Simulation summary

PBEsol gives tetragonal HfRuMoN3 (#107) (at the lattice parameters of HfTiMoN3) (remark: doubtful) a density of states N(E) averaged over approximately E_F ± 0.2 eV of 0.804 states/eV per atom.
PBEsol predicts that hexagonal copper(II) oxide (#186) (remark: without LO-TO splitting) has a highest phonon wavenumber at q = 0 (without LO–TO splitting) of 513 cm⁻¹. When CuO (monoclinic (tenorite), C2/c) is measured, the highest zone-centre phonon is 625 cm⁻¹ (powder, 300 K, Raman spectroscopy).
LDA gives WMoS2Te2 (P-6m2) (remark: doubtful) an elastic stiffness c44 of 24.94 GPa and a Voigt-Reuss-Hill Poisson ratio ν_VRH of 0.288.
PBE predicts that trigonal TaCrMoC3 (#156) has a density of states N(E) averaged over approximately E_F ± 0.2 eV of 0.462 states/eV per atom, an electron spin polarization in an energy window around E_F of -0.10 % and a largest local magnetic moment (spin contribution) of 1.806 Bohr magnetons.
PBE+D3(BJ) predicts that WMo3S4Se4 (Pm) (-3% biaxial strain in the (001) plane) has a longest Se–neighbour distance in the first coordination sphere of 2.518 Å and a lattice strain Δd/d_0 of the (001) planes of 1.214 %.
PBEsol gives orthorhombic MgPbZr2S6 (#25) (-1% equibiaxial strain in (100)) (remark: doubtful: the cells may differ in a second way, such as a distortion that only some of them made, so their differences needn't come from the stated change) an energy difference ΔE with respect to the unstrained lattice of 1.264 meV/atom and a mean in-plane normal stress in the tension-positive convention of -0.788 GPa.
MACE-MPA-0 (machine-learned potential) gives tetragonal copper indium oxide (#99) an E_f of -0.9 eV per atom.
PBE+U predicts that monoclinic InMn7O12 (#12) has an E_f of -1.9 eV per atom.
PBEsol predicts that tetragonal Li2PbSnTe4 (#82) (remark: doubtful: the gap is so narrow that the bands may be inverted) has a conduction-band effective mass of 0.48 m_e.
HSE06@PBE predicts that orthorhombic ordered Ge0.5Si0.5O2 (#65) (at the lattice parameters of SnSiO4) has a calculated minimum vertical band gap of 2.889 eV.
PET-MAD-S 1.6 (machine-learned potential) predicts that Zr4GeP7 (Pm) has an atomic volume of 17 A^3/atom.
PBE predicts that monoclinic HfVS4 (#7) has an avg. NN distance at the V site (7 neighbors) of 2.483 Å.
PW91 gives Na2CoNiO4 (P-3m1) a magnetic moment of 0.1 Bohr magnetons per atom.
PBEsol gives monoclinic MnFe2Ni3 (#10) ((001)-plane biaxial strain: -2.25%, cell clamped out of plane) a density of states N(E) averaged over approximately E_F ± 0.2 eV of 1.029 states/eV per atom, an electron spin polarization in an energy window around E_F of 27.69 %, a largest local magnetic moment (spin contribution) of 2.341 Bohr magnetons and a mean in-plane normal stress in the tension-positive convention of -11.92 GPa.
rev-vdW-DF2 gives hexagonal Li4NCl (#187) a mass density of 1.693 g/cc, a mean distance to the closest neighbouring atom of 2.110 Å, a unit cell dimension a of 3.636 Å, a unit cell dimension c of 6.614 Å and a mean radius of the first coordination shell around the lithium site of 2.255 Å.
r2SCAN+rVV10 gives orthorhombic CoPd3Si8 (#47) a density of states N(E) averaged over approximately E_F ± 0.4 eV of 0.213 states/eV per atom.
LDA gives tetragonal SrAu2S4 (#88) an atomic volume of 21 A^3/atom.
PBE predicts that MoN (P63/mmc) (+0.8% uniaxial strain along [11-20]) has a density of states N(E) averaged over approximately E_F ± 0.2 eV of 0.386 states/eV per atom.
PBE gives tetragonal TiCo2Al2 (#139) (-1% equibiaxial strain in (001)) an atomic volume of 13 A^3/atom.
CHGNet 0.3.0 (machine-learned potential) predicts that orthorhombic ordered SnS0.5Se0.5 (#25) (+2% equibiaxial strain in (001)) has an atomic volume of 27 A^3/atom.
PBE gives NaCl-type tin(II) selenide (uniaxially strained by +1.5% along [001]) an atomic volume of 28 A^3/atom. Experiment gives unstrained SnSe (Fm-3m) a volume of 27.27 Å³/atom (diffraction).
PET-OMAD-S (machine-learned potential) gives tetragonal niobium mononitride (#109) a polycrystalline shear modulus in the Voigt-Reuss-Hill approximation of 184.1 GPa, a modulus of elasticity (Hill average) of 457.0 GPa, an elastic stiffness c11 of 582.4 GPa, an elastic stiffness c12 of 171.3 GPa, an elastic stiffness c13 of 152.3 GPa and an elastic stiffness c33 of 534.5 GPa. In the lab, NbN (phase not stated) shows a shear modulus of 156 GPa (isotropic average). In the lab, NbN (ε, hexagonal, P63/mmc) shows a Young's modulus of 480 GPa.
r2SCAN predicts that Tl4V2O7 (P-3m1) has an atomic volume of 18 A^3/atom. Experiment gives it a volume of 18.17 Å³/atom (293 K, diffraction).
PBE+D3(BJ) predicts that trigonal Pt3NbS4Se4 (#156) has a mass density of 8.172 g/cc, a mean distance to the closest neighbouring atom of 2.492 Å, a unit cell dimension a of 3.434 Å, a unit cell dimension c of 22.34 Å and an avg. NN distance at the Pt site (6 neighbors) of 2.509 Å.
PBEsol predicts that hexagonal molybdenum disilicide has an atomic volume of 13 A^3/atom. Experiment gives MoSi2 (I4/mmm) a volume of 13.42 Å³/atom (diffraction).
PBE predicts that monoclinic CrTiCN (#8) (uniaxially strained by +3.6% along [010]) has a density of states N(E) averaged over approximately E_F ± 0.4 eV of 0.291 states/eV per atom, a largest local magnetic moment (spin contribution) of 1.961 Bohr magnetons, an energy difference ΔE with respect to the unstrained lattice of 16.35 meV/atom and a uniaxial stress (tension positive) of 15.61 GPa.
PBE predicts that orthorhombic VNiP (#62) has a unit cell dimension a of 5.877 Å, a unit-cell edge length b of 3.482 Å and a unit cell dimension c of 6.841 Å.
PBEsol gives SiSe2 (P3121) (+1% biaxial strain in the (0001) plane) an energy difference ΔE with respect to the unstrained lattice of 0.606 meV/atom and a mean in-plane normal stress in the tension-positive convention of 0.582 GPa.
LDA predicts that trigonal PtNiAl3 (#156) has a density of states N(E) averaged over approximately E_F ± 0.2 eV of 0.211 states/eV per atom.
PBE gives NbTiCSi (P4/mmm) (at 4.5 GPa) an atomic volume of 13 A^3/atom.
GFN1-xTB (tight binding) gives HfSi4C5 (R3m) (remark: doubtful) a conduction-band effective mass of 6.75 m_e.
PBEsol predicts that MgCdSSe (P3m1) (+2.4% uniaxial strain along [11-20]) has a lowest optical phonon frequency at Γ (imaginary shown as negative) of 47.15 cm⁻¹, an average ε_∞ of 5.449 and an isotropically averaged refractive index n(λ → ∞) of 2.334.